Computed values

PET-MAD-S 1.6+D3(BJ) (machine-learned potential) run on tetragonal CS2 (space group P42/mnm) (remark: doubtful: it relaxed to a cell whose proportions differ from the given one's by over 8%) finished: volume = 26.6 Å³ per atom
vdW-DF-cx run on CsPdO6Br (space group P312) finished: volume = 16.4 Å³ per atom
HISS run on Y4Po3Te (space group Pm-3m) finished: bulk modulus = 62 GPa
r²SCAN run on Ca2Ti2As2OCl2 (space group I4/mmm), -0.75% biaxial strain in the (001) plane finished: density of states within about 0.2 eV of the Fermi level = 0.247 states/eV per atom, spin polarisation near the Fermi level = 44.77 %, largest spin moment on one atom = 0.557 μB
GGA-PBEsol run on rhombohedral Pb6SnSSe6 (space group R3m) finished: volume = 27.7 Å³ per atom
DSH run on triclinic C8H26Al2N4 (space group P-1), under 4.5 GPa pressure finished: calculated smallest direct gap = 7.066 eV
GGA-PBEsol run on tetragonal Hf4PtPd (space group P4/mmm), biaxial ε_∥ = -1.5%, (001) plane finished: volume = 18.6 Å³ per atom
HSE06 run on rhombohedral Au3Cu2 (space group R-3m) finished: density of states within about 0.2 eV of the Fermi level = 0.237 states/eV per atom
HSE06@PBE run on LiTaTe2 (space group P63/mmc) finished: calculated smallest direct gap = 1.326 eV
HSE06 run on Cu5Ge (space group R32), -0.75% uniaxial strain along [11-20] finished: density of states within about 0.2 eV of the Fermi level = 0.223 states/eV per atom, energy relative to the unstrained cell = 0.092 meV/atom, uniaxial stress, positive in tension = -0.333 GPa
B3LYP run on LiLuNiSi (space group F-43m) finished: shear modulus (Hill average) = 47.94 GPa, Young's modulus (Hill average) = 123.8 GPa, elastic constant C11 = 161.6 GPa, elastic constant C12 = 67.33 GPa, elastic constant C44 = 48.48 GPa, Poisson's ratio (Hill average) = 0.291
LDA run on cubic LiLuNiPb (space group F-43m), biaxial ε_∥ = +1%, (001) plane (remark: doubtful: the gap is so narrow that the bands may be inverted) finished: hole mass (harmonic mean over directions) = 0.223 m_e
r²SCAN run on monoclinic Sr4Ca2SnGeSe8 (space group C2/m), sheared by +2.4% between the [001] and [010] axes finished: mean distance to the nearest neighbour = 2.987 Å, shortest distance from Sn to its first shell of neighbours = 2.993 Å, longest distance from Sn to its first shell of neighbours = 3.065 Å
rVV10 run on monoclinic Mo2Se3Te (space group Cm) finished: bulk modulus = 42 GPa
v2-sregTM run on Na2HgMnCl6 (space group R3), spins alternating (10-11) planes finished: largest spin moment on one atom = 4.435 μB
r2SCAN+D4+SOC run on C10H11NTe (space group P-1) finished: volume = 10.5 Å³ per atom [experiment: volume = 11.24 Å³/atom (294 K, diffraction)]
HSE06+D3(BJ) run on 1T-TiS2 (space group P-3m1) finished: calculated band gap = 0.37 eV [experiment: band gap = 0.3 eV (CdI2 type, single crystal)]
N12 run on MnAs2O6 (space group P-31m) finished: largest spin moment on one atom = 4.477 μB
GGA-PBEsol run on cubic Pb2FeAsO6 (space group Fm-3m) (remark: not the ground state) finished: mean electron effective mass = 0.58 electron masses
HSE06+D3 run on monoclinic I2Br (space group C2), uniaxial strain ∥ [100]: +1%, transverse dimensions constant (remark: doubtful: it relaxed to a cell whose proportions differ from the given one's by over 8%) finished: mean electron effective mass = 0.97 electron masses
HSE06 run on tetragonal IrAl8 (space group I4/mmm) finished: calculated band gap = 0.00 eV
r²SCAN run on cubic Cr3Ni (space group Pm-3n), biaxial ε_∥ = +1%, (001) plane finished: calculated band gap = 0.00 eV
HSE06 run on tetragonal Sc2AsSb (space group P4/mmm) finished: calculated band gap = 0.00 eV
GGA-PBEsol run on tetragonal MnCo5Ga2 (space group I4/mmm), biaxial ε_∥ = -1%, (110) plane finished: volume = 11.3 Å³ per atom
r²SCAN run on SrMoO3 (space group I4/mcm) finished: density of states within about 0.4 eV of the Fermi level = 0.384 states/eV per atom
GGA-PBEsol run on monoclinic CrTi2Te4 (space group C2/m), spiral magnetic structure, 120° turn angle finished: largest spin moment on one atom = 2.830 μB, energy relative to the parallel start = 39.05 meV per Cr atom, density of states within about 0.4 eV of the Fermi level = 0.758 states/eV per atom
LDA+U run on cubic SrCaFeGeO6 (space group F-43m), in the SrCaFeSnO6 lattice finished: net magnetic moment = 0.51 μB per atom
r2SCAN-L run on orthorhombic Fe2Pd6Au (space group Fmmm), collinear AFM, moments changing sign from one (110) plane to the next finished: net magnetic moment = 0.00 μB per atom
PBEsol+D3 run on triclinic C6H12N2S4 (space group P-1) (remark: doubtful: it includes the strain energy of another functional's geometry) finished: formation energy = -0.17 eV per atom
HSE06 run on monoclinic CaPb3Ge2O8 (space group C2), uniaxial strain ε = +1% along [010] finished: calculated band gap = 4.01 eV
PET-OMat-S (machine-learned potential) run on rhombohedral PdAgSn6 (space group R-3) finished: bulk modulus = 52 GPa
GGA-PBEsol run on Cs2PdF3Br (space group Amm2) (remark: doubtful) finished: hole mass (harmonic mean over directions) = 3.673 m_e